* Na<sub>2</sub>ZnGe<sub>2</sub>S<sub>6</sub> in No. 9: r2SCANh cell volume per atom 23.3 Å³ per atom; vs experiment: volume = 22.68 Å³/atom (293 K, diffraction)
* α-Mg: SCAN unit cell dimension a 3.156 Å, cell parameter along the c axis 5.216 Å; vs experiment: a = 3.2 Å (hcp)
* V2AlC MAX phase in P63/mmc: OFR2 longitudinal elastic wave velocity 8.58 km s⁻¹, transverse sound velocity v<sub>t</sub> 5.23 km s⁻¹, Debye characteristic temperature 755 K; vs experiment: longitudinal speed of sound = 7.989 km/s (polycrystal, ultrasonic speeds of sound), transverse speed of sound = 4.913 km/s (polycrystal, ultrasonic speeds of sound), Debye temperature = 696 K (polycrystal, from elastic constants, ultrasonic speeds of sound)
* GdSi in No. 62: HSEsol cell volume per atom 21.8 Å³ per atom; vs experiment: volume = 22.12 Å³/atom (diffraction)
* NbSe<sub>3</sub> in No. 11: PBE+D3 heat of formation -0.70 eV per atom
* Rb4Ge(P2Se6)2 in Pca21: r2SCAN+rVV10 cell volume per atom 29.8 Å³ per atom; vs experiment: volume = 30.18 Å³/atom (293 K, diffraction)
* cristobalite-type BPO<sub>4</sub> in No. 82: r2SCAN+D3 cell volume per atom 10.3 Å³ per atom; vs experiment: volume = 10.38 Å³/atom (diffraction)
* FeSiO3 in Pbca: hybrid DFT (HSE06) heat of formation -2.39 eV per atom; vs experiment: formation enthalpy = -2390.4 kJ/mol for Fe2Si2O6 (ferrosilite, 298 K)
* szomolnokite (FeSO<sub>4</sub>·H<sub>2</sub>O): B3LYP site-resolved spin magnetic moment of Fe 3.46 Bohr magnetons
* chalcopyrite ZnSiP<sub>2</sub> in No. 122: revPBE+D3 static relative permittivity 11.9; vs experiment: static permittivity = 11.52 (average over crystal directions)
* V6O13 in C2/m: PBE+D3 elastic modulus C<sub>33</sub> 244 GPa, elastic modulus C<sub>44</sub> 59.9 GPa, elastic modulus C<sub>66</sub> 51.2 GPa
* chalcopyrite AgGaS<sub>2</sub>: revPBE+D3 (remark: without LO-TO splitting) highest-frequency Γ mode without LO–TO splitting 369 cm-1; vs experiment: highest zone-centre phonon = 368.3 cm⁻¹ (E(TO) mode)
* RbBO<sub>2</sub> in No. 167: AM05 cell volume per atom 16.8 Å³ per atom; vs experiment: volume = 16.12 Å³/atom (293 K, diffraction)
* monoclinic CuF<sub>2</sub>: vdW-DF-cx (remark: in its own antiferromagnetic order) magnetization M 0.00 Bohr magnetons per atom
* Sn<sub>2</sub>P<sub>2</sub>Se<sub>6</sub> in No. 14: optB88-vdW unit cell dimension a 6.969 Å, lattice constant b 7.661 Å, cell parameter along the c axis 11.920 Å, unit cell parameter beta 124.52 degrees; vs experiment: a = 6.808, b = 7.682, c = 11.667 Å (single crystal, 293 K, single-crystal X-ray diffraction, on the paper's own axes)
* Ag2Nb(S2)(P2S6) in Pnma: optB88-vdW cell volume per atom 21.5 Å³ per atom; vs experiment: volume = 20.92 Å³/atom (diffraction)
* ErPdSb in F-43m: optB86b-vdW cell volume per atom 23.0 Å³ per atom
* forsterite (Mg<sub>2</sub>SiO<sub>4</sub>): vdW-DF3-opt2 unit cell dimension a 10.217 Å, lattice constant b 5.995 Å, cell parameter along the c axis 4.776 Å; vs experiment: a = 10.201, b = 5.984, c = 4.755 Å (diffraction, on the paper's own axes)
* PtS in No. 131: DFT-LDA heat of formation -0.49 eV per atom; vs experiment: formation enthalpy = -81.6 kJ/mol (cooperite)
* CoP3 in Im-3: PBE0 calculated E<sub>g</sub> 0.65 eV; vs experiment: optical gap = 0.45 eV (at an unstated temperature)
* Cs<sub>2</sub>In<sub>2</sub>(Te<sub>4</sub>O<sub>10</sub>)(TeO<sub>3</sub>)<sub>2</sub> in No. 2: HSEsol unit cell dimension a 5.779 Å, lattice constant b 7.794 Å, cell parameter along the c axis 11.173 Å, lattice angle α 78.41 degrees, unit cell parameter beta 89.65 degrees, γ 71.47 degrees
* MoI2 in Cmce: r2SCAN+rVV10 site-resolved spin magnetic moment of Mo 0.00 Bohr magnetons
* zinc-blende BP in F-43m: PBE+D3 unit cell dimension a 4.508 Å; vs experiment: a = 4.538 Å
* Mg3Al2Si3O12 in Ia-3d: r2SCAN+D3 (remark: without LO-TO splitting) highest-frequency Γ mode without LO–TO splitting 1077 cm-1